Computed values

[PBEsol] ordered W0.6Mo0.4 (Fmmm, No. 69), +1% biaxial strain in the (001) plane: atomic volume = 15.8 Å3/atom
[SevenNet-l3i5+D3(BJ) (machine-learned potential)] rock-salt zinc oxide (Fm-3m, No. 225), -1% uniaxial strain along [110]: atomic volume = 9.9 Å3/atom [experimental value: unstrained ZnO (P63mc): volume = 11.80 Å³/atom (diffraction)]
[LDA] PbHgS2 (P3m1): atomic volume = 28.5 Å3/atom
[SevenNet-l3i5+D3(BJ) (machine-learned potential)] 3R-molybdenum disulfide (R3m, No. 160): atomic volume = 17.3 Å3/atom [experimental value: volume = 17.61 Å³/atom (diffraction)]
[PET-MAD-S 1.6 (machine-learned potential)] Nb2Si3C5 (R3m, No. 160), at 4 GPa: atomic volume = 11.6 Å3/atom
[PBE+U] VTi2NaF11 (C2/m, No. 12): atomic volume = 13.4 Å3/atom
[PBE] W3TaO8 (Cmmm, No. 65): atomic volume = 11.5 Å3/atom
[LDA] Cd3ZnS4 (P-43m), at 3 GPa: atomic volume = 21.7 Å3/atom
[PET-OMat-S (machine-learned potential)] AlMnY2O6 (P4/mmm, No. 123): atomic volume = 10.8 Å3/atom
[PBEsol] InGa4YN6 (P3m1): atomic volume = 13.0 Å3/atom
[GFN1-xTB (tight binding)] wurtzite indium arsenide (P6_3mc, No. 186), at 2 GPa: atomic volume = 27.2 Å3/atom [experimental value: InAs (F-43m) at ambient pressure: volume = 27.79 Å³/atom (diffraction)]
[PBEsol] Ga3SbN4 (Amm2): atomic volume = 12.8 Å3/atom
[PET-OMAD-S (machine-learned potential)] AlGa2In3As6 (C222, No. 21): atomic volume = 25.4 Å3/atom
[PBEsol] CuRuWTi (P4mm, No. 99): atomic volume = 14.1 Å3/atom
[PET-MAD-S 1.6 (machine-learned potential)] W5Ta (P2/m, No. 10): atomic volume = 16.2 Å3/atom
[PBE+D3] ordered Sr0.5Ca0.5O (P-6m2, No. 187): atomic volume = 15.6 Å3/atom